Simulation summary

When hexagonal chromium monotelluride is calculated with DFT-PBEsol (remark: not the ground state), the net magnetization is 0.00 μ_B/atom. Experiment gives it a saturation moment per atom of 1.065 μB (10 K, magnetisation against field).

We ran DFT-PBE on MnFe2Ni9 (P4/mmm) (-1% biaxial strain in the (001) plane) and found that its net magnetization is 1.19 μ_B/atom.